DFT results

With r²SCAN, we obtain for Cu₆PtNiIrCo (#6) (superlattice with a 1 + 1 repeat) a D(E) averaged from about 0.4 eV below to about 0.4 eV above E_F of 0.585 states/eV per atom, a spin polarization near the Fermi level of -17.40 % and a maximum local spin moment of 1.925 μ_B. Calculations on ordered Ba₀.₅Sr₀.₅Cu₃Si (#115) (superlattice with a 1 + 1 repeat) with SevenNet-0 (machine-learned potential) yield a heat of formation of -0.23 eV atom⁻¹. Calculations on AuAgPt₆ (#123) (superlattice with a 1 + 1 repeat) with EAM (force field) yield a Hill shear modulus of 54.57 GPa, a Hill Young's modulus E_H of 152.8 GPa, a Poisson's ratio from the Hill-averaged bulk and shear moduli of 0.400, a polycrystalline longitudinal sound velocity of 4.038 km s⁻¹, a polycrystalline transverse sound velocity of 1.650 km s⁻¹ and an elastic Debye temperature θ_D of 224.1 K. With MACE-MPA-0 (machine-learned potential), we obtain for ordered LaZr₀.₅Ti₀.₅Ge (#115) a heat of formation of -0.65 eV atom⁻¹. Calculations on ErGdB₃C₂ (#38) (superlattice with a 1 + 1 repeat) with SevenNet-0 (machine-learned potential) yield a heat of formation of -0.56 eV atom⁻¹. Calculations on Ge2HfZrO6 (Pm) (1 + 1 superlattice) with SevenNet-l3i5 (machine-learned potential) yield a heat of formation of -2.43 eV atom⁻¹. Calculations on SrGeN (P4/nmm) with GGA-PBEsol yield an elastic Debye temperature θ_D of 323.8 K. Calculations on Sc2TaNbN4 (R3m) (1 + 1 superlattice) with HSE yield a calculated band gap of 0.42 eV. With PBEsol+DMFT, we obtain for GaTi₂C MAX phase (#194) a maximum PM-phase persistent d-shell moment of 0.080 μ_B, a max. instantaneous d moment of 1.549 μ_B and a quasiparticle mass enhancement of 1.106. With MACE-MPA-0 (machine-learned potential), we obtain for Cu₄Pt₃Pd₃ (#10) (superlattice with a 1 + 1 repeat) a Hill shear modulus of 61.12 GPa, a Hill Young's modulus E_H of 164.1 GPa, a Poisson's ratio from the Hill-averaged bulk and shear moduli of 0.343, a polycrystalline longitudinal sound velocity of 4.352 km s⁻¹, a polycrystalline transverse sound velocity of 2.130 km s⁻¹ and an elastic Debye temperature θ_D of 293.6 K. With r²SCAN, we obtain for Ba2ZnHgO4 (P2/m) (1 + 1 superlattice) a mean Zn–neighbor distance (2 nearest neighbors) of 1.764 Å. With DFT-LDA, we obtain for BiIn (#11) (superlattice with a 2 + 2 repeat) (remark: doubtful) a D(E) averaged from about 0.4 eV below to about 0.4 eV above E_F of 0.354 states/eV per atom. With PET-OMat-S (machine-learned potential), we obtain for NaSbSe2 (R-3m) an atomic volume of 26.5 Å^3/atom. Calculations on SrRhNiSb2 (P4/nmm) with r²SCAN yield a unit-cell parameter a of 4.523 Å, a c-axis length of 10.36 Å, a density of 7.720 g/cm³, an average nearest-neighbour interatomic distance of 2.749 Å and a mean Sb–neighbor distance (4 nearest neighbors) of 2.604 Å. Calculations on Mo₃Cr₃Ge₂ (#148) (superlattice with a 2 + 2 repeat) with GGA-PBEsol yield a K_0 of 252 GPa. With SOGGA11, we obtain for Co2Al2SiGe (P4/nmm) (2 + 2 superlattice) a D(E) averaged from about 0.4 eV below to about 0.4 eV above E_F of 0.582 states/eV per atom. Calculations on AuIn2Sn2Sb (P2/m) (1 + 1 superlattice) with r²SCAN yield a density of 7.836 g/cm³, an average nearest-neighbour interatomic distance of 2.926 Å, a unit-cell parameter a of 7.966 Å, a b-axis lattice constant of 4.513 Å, a c-axis length of 9.606 Å and a conventional-cell β of 105.3 °. With DD-RSH-CAM, we obtain for MgBaPH (#156) a calculated band gap of 2.69 eV. Calculations on a 2D sheet of ordered InSe₀.₅S₀.₅ (bilayer, 0° twist, S at the hollow site) with DFT-LDA (remark: doubtful) yield an ionisation energy of 5.82 eV. Experimentally, AgPt3 (Pm-3m) has a volume of 14.83 Å³/atom (diffraction). Calculations on L12 AgPt₃ (#221) with r²SCAN yield an atomic volume of 15.7 Å^3/atom. With vdW-DF-cx, we obtain for Pt₂Ag₃Ti₃ (#166) (superlattice with a 2 + 2 repeat) a calculated band gap of 0.00 eV. With r²SCAN, we obtain for MnNb₂Zr (#123) an atomic volume of 17.3 Å^3/atom. With r²SCAN, we obtain for TiSnS4 (P-4m2) (2 + 2 superlattice) a directional harmonic mean hole mass ⟨1/m_h*⟩⁻¹ of 0.618 m0. With HSE, we obtain for PdB (#62) an atomic volume of 10.4 Å^3/atom. With MACE-MPA-0 (machine-learned potential), we obtain for ordered K₀.₅Rb₀.₅GdSeS (#6) (superlattice with a 2 + 2 repeat) a K_0 of 34 GPa. With PBEsol+DMFT, we obtain for Ni₃Si (#221) a maximum PM-phase persistent d-shell moment of 0.066 μ_B, a max. instantaneous d moment of 1.002 μ_B and a quasiparticle mass enhancement of 1.478. With rMS-RPBEl, we obtain for Mo2SiP (Pmc21) (1 + 1 superlattice) (remark: doubtful: the average over energy may be far from the value at the Fermi level itself, and can even change the other way) a D(E) averaged from about 0.4 eV below to about 0.4 eV above E_F of 0.504 states/eV per atom. With PET-OMat-S (machine-learned potential), we obtain for ordered Mo₁.₅W₁.₅Si (#148) (superlattice with a 2 + 2 repeat) a heat of formation of -0.19 eV atom⁻¹. Calculations on a 2D sheet of NbS₂H (2L, θ = 180°, S atop S) with r²SCAN+D3(BJ) yield an EA of 4.33 eV. With SevenNet-l3i5 (machine-learned potential), we obtain for La₃YO (#221) an atomic volume of 28.2 Å^3/atom. With HISS, we obtain for Cu3Au-type SnPd₃ a calculated band gap of 0.00 eV. With r²SCAN, we obtain for Ru₃AsP (#156) (superlattice with a 1 + 1 repeat) an atomic volume of 14.5 Å^3/atom.